At the LDA level, PtIr2Si2 [P-3m1] shows a formation energy from the elements of -0.60 eV atom⁻¹.

At the PET-OMat-S (machine-learned potential) level, cubic Li3Mg [Pm-3m, cubic] shows a frequency of the lowest Γ-point optical mode (negative values denote imaginary frequencies) of 212.2 cm⁻¹.

At the BEEF-vdW level, monoclinic C16H28N2O2Zn [C2, monoclinic] (remark: doubtful: the cell isn't fully relaxed) shows a formation energy from the elements of -0.23 eV atom⁻¹.

According to MACE-MPA-0 (machine-learned potential), trigonal Cu4Ge2Ni5Sb [P3m1, trigonal] (remark: doubtful: the cells may differ in a second way, such as a distortion that only some of them made, so their differences needn't come from the stated change) has a frequency of the lowest Γ-point optical mode (negative values denote imaginary frequencies) of 43.29 cm⁻¹.

According to WC, orthorhombic AgGa2InLa [Imm2, orthorhombic] has a density of states within about 0.2 eV of the Fermi energy of 0.279 states/eV per atom.

At the MACE-MPA-0 (machine-learned potential) level, In4Ga3AlAs8 [P-4m2] (+3% uniaxial strain along [110], other dimensions held) shows an elastic strain energy of 5.523 meV/atom and a uniaxial stress (tension positive) of 2.189 GPa.

According to GGA-PBEsol, orthorhombic Al3As2Sb [Immm, orthorhombic] has a volume per atom of 19.8 Å^3/atom.

According to MACE-MPA-0 (machine-learned potential), orthorhombic MgNTa3 [Cmcm, orthorhombic] has a polycrystalline shear modulus in the Voigt-Reuss-Hill approximation of 35.12 GPa, a polycrystalline Young's modulus (Hill) of 98.42 GPa, a Hill-averaged Poisson ratio of 0.401, a polycrystalline longitudinal elastic wave velocity v_l of 4.154 km s⁻¹, a S-wave velocity of the polycrystalline material of 1.688 km s⁻¹ and a θ_D from elastic constants of 227.4 K.

At the N12 level, orthorhombic AuCsO [Cmcm, orthorhombic] shows a volume per atom of 31.3 Å^3/atom. In the lab, AuCsO (I4/mmm) shows a volume of 26.54 Å³/atom (diffraction).

According to SevenNet-0 (machine-learned potential), trigonal Ga2In2PSb3 [P3m1, trigonal] (biaxial ε_∥ = -0.8%, (0001) plane) has an elastic strain energy of 0.708 meV/atom and an avg. in-plane stress (+ = tension) of -0.470 GPa.

At the GGA-PBEsol level, tetragonal AuVZr2 [P4/mmm, tetragonal] shows a volume per atom of 18.3 Å^3/atom.

At the HSE06 level, orthorhombic Pt5Re3 [Cmmm, orthorhombic] (remark: doubtful: it includes the strain energy of another functional's geometry) shows a formation energy from the elements of 0.03 eV atom⁻¹.

At the r²SCAN level, InCuO [R-3m] shows a formation energy from the elements of -0.48 eV atom⁻¹.

At the HSE06 level, orthorhombic GaPtV [Cmcm, orthorhombic] (under uniaxial strain of -3% in the [010] direction) (remark: doubtful) shows an elastic strain energy of 10.04 meV/atom.

At the r2SCAN+rVV10 level, monoclinic C3H3BrN2O3 [P2_1/m, monoclinic] (remark: doubtful: it includes the strain energy of another functional's geometry) shows a formation energy from the elements of -0.13 eV atom⁻¹.

According to PBEsol+DMFT, tetragonal Fe3Hf4Mn [P4/mmm, tetragonal] (at a pressure of 8 GPa) has a largest long-lived d-shell local moment in the paramagnetic state of 0.485 μ_B, a largest instantaneous d-shell magnetic moment of 1.875 μ_B and a quasiparticle mass enhancement 1/Z of 1.418.

At the WC level, CuAlS2 [R-3m] (remark: doubtful: it includes the strain energy of another functional's geometry) shows a formation energy from the elements of -0.75 eV atom⁻¹.

At the PET-OMat-S (machine-learned potential) level, tetragonal Co2GeMn4Si [P-4m2, tetragonal] shows a formation energy from the elements of -0.30 eV atom⁻¹.

At the r²SCAN level, tetragonal potassium hexafluorotantalate [P4_2/mcm, tetragonal] shows a volume per atom of 16.8 Å^3/atom.

According to HSE06+D3, rhombohedral FITeZr [R3m, rhombohedral] (ordered R3m structure with 55% unlike-atom pairs) has a calculated band gap of 1.51 eV.

According to HSE06, monoclinic Mg2MnO6W [P2_1/c, monoclinic] has a net spin moment of 0.50 μ_B/atom.

According to r²SCAN, HfTiCr4 [Pmma] has a lattice parameter along the a axis of 4.913 Å, a unit-cell parameter b of 4.905 Å, a c of 6.942 Å, a theoretical density of 8.624 g/cm3, a mean nearest-neighbour distance of 2.569 Å and a minimum distance from Hf to its nearest neighbors of 2.857 Å.

According to GGA-PBEsol, rhombohedral Mn6STe5 [R3, rhombohedral] (ε = +1.6% along [11-20], all other strain components zero) has a maximum atom-resolved spin moment of 3.790 μ_B, an elastic strain energy of 1.103 meV/atom and a uniaxial stress (tension positive) of 1.119 GPa.

At the HSE06 level, trigonal Al3As2In3Sb4 [P3m1, trigonal] shows a calculated band gap of 0.22 eV.

According to HSE06, orthorhombic P3SSc4 [Cmmm, orthorhombic] (+1.6% biaxial strain in (100), no Poisson relaxation) has a calculated band gap of 0.00 eV.

According to r²SCAN, Pb6S2SeTe3 [C2/m] (remark: doubtful) has an effective mass of electrons of 0.16 m_0.

According to SCAN, cubic AlCoMn2 [F-43m, cubic] has a net spin moment of 2.00 μ_B/atom. As measured, it has a saturation moment per atom of 0.5 μB (inverse Heusler).

At the r2SCAN+D3(BJ)-ATM level, orthorhombic Se5Ta [Cmcm, orthorhombic] (at a pressure of 4.5 GPa) shows a calculated band gap of 0.00 eV.

According to HSE06, Heusler AlCo2Nb [Fm-3m, cubic] has a density of states within about 0.2 eV of the Fermi energy of 0.167 states/eV per atom, a degree of spin polarisation around E_F of 61.44 % and a maximum atom-resolved spin moment of 1.355 μ_B. Measurements on it find an ordered moment of 0.67 μB (for Co).

At the r2SCAN+rVV10 level, monoclinic BiSSn [C2/m, monoclinic] shows a theoretical density of 6.608 g/cm3, a mean nearest-neighbour distance of 2.609 Å, a lattice parameter along the a axis of 15.31 Å, a unit-cell parameter b of 3.520 Å, a c of 7.379 Å and an angle between the a and c axes of the conventional cell of 114.6 °.

At the optPBE-vdW level, tetragonal ordered ScAs0.5Sb0.5 [P4/mmm, tetragonal] (ordered P2/m structure with 67% unlike-atom pairs) (remark: doubtful: it includes the strain energy of another functional's geometry) shows a ΔE relative to the R-3m configuration of 45.79 meV/atom.

At the r²SCAN level, orthorhombic CGaV3 [Cmcm, orthorhombic] (at a pressure of 6 GPa) (remark: doubtful: two programs disagree under PBEsol) shows an optical reflectivity at a wavelength of 589 nm of 52.39 %, a k (589 nm) of 3.035 and a k (193 nm) of 2.376.